Simulation summary

DFT-PBE gives AgGd₂Ge₂ [P4/mbm] a density of 8.370 g/cm³, a mean distance to the nearest neighbour of 2.784 Å, a lattice constant a of 7.225 Å, a lattice constant c of 4.314 Å and a mean distance from the Gd site to its 15 nearest neighbours of 3.377 Å.
PET-OMat-S (machine-learned potential) gives AlAs₂Ga [P4̄m2] ((001)-plane biaxial strain: -0.8%) a volume of 23.5 Å³/atom.
DFT-r2SCAN gives NbO₈TaY₂ [P2] (8 GPa) a volume of 11.7 Å³/atom.
DFT-PBE predicts that Mg3ZnS3Se [Pmm2] has a mean electron effective mass of 0.23 m_e.
HSEsol predicts that a sheet of WO2 has an ionization energy of 7.06 eV.
DFT-PBEsol predicts that As₄CZr₄ [I4/mmm] has a lattice constant a of 4.634 Å, a lattice constant c of 21.52 Å, a density of 4.863 g/cm³, a mean distance to the nearest neighbour of 2.501 Å, a shortest distance from As to its first shell of neighbours of 2.587 Å and a longest distance from As to its first shell of neighbours of 2.828 Å.
MS2 predicts that Br₃ClK₄ [Pm3̄m] (remark: doubtful: it includes the strain energy of another functional's geometry) has a formation energy of -1.94 eV/atom.
DFT (LDA) predicts that InN₈Sc₆Y [Pm] (remark: doubtful: the gap is so narrow that the bands may be crossed or inverted) has a theoretical band gap of 0.11 eV.
SevenNet-l3i5 (machine-learned potential) gives klockmannite CuSe [P6₃/mmc] (2.5 GPa) a volume of 19.7 Å³/atom. Measurements on CuSe (P63/mmc) at ambient pressure find a volume of 19.31 Å³/atom (diffraction).
DFT-PBEsol gives Ba₃HfO₉Pb₂ [P4/mmm] (3 GPa) a lattice constant a of 4.212 Å, a lattice constant c of 12.62 Å, a density of 8.516 g/cm³, a mean distance to the nearest neighbour of 2.263 Å and a mean distance from the Pb site to its 6 nearest neighbours of 2.119 Å.
DFT-r2SCAN gives CoO₁₀P₂Ru₂ [P2₁/c] a largest spin moment on one atom of 2.690 μB.
DFT-PBEsol predicts that delta-NW [P6̄m2] (under uniaxial strain of +1% in the [11̄00] direction) (remark: without LO-TO splitting) has a highest zone-center phonon frequency of 485 cm-1.
DFT-PBEsol predicts that Si₄Ti₂VZr [Pmmm] (shear strain of +1.5% between the [100] and [010] directions) has a density of states within about 0.2 eV of the Fermi level of 0.570 states/eV per atom, an energy relative to the unstrained cell of 0.807 meV/atom and a shear stress of 1.176 GPa.
DFT-PBEsol gives GaLi₂Pt [F4̄3m] ((110)-plane biaxial strain: +3%) a density of states within about 0.2 eV of the Fermi level of 0.346 states/eV per atom, a mean Fermi velocity of 8.454 10⁵ m/s, an energy relative to the unstrained cell of 11.64 meV/atom and a mean in-plane stress, positive in tension of 4.349 GPa.
GW (G₀W₀@PBE) gives MgZnO2 [P3m1] (-1.5% biaxial strain in the (0001) plane) a theoretical band gap of 3.44 eV. Measurements on Mg0.5Zn0.5O (alloy) find a band gap of 4.5 eV (film, metastable solid solution).
DFT-PBEsol predicts that O₄SiSn [Cmmm] has a volume of 10.0 Å³/atom.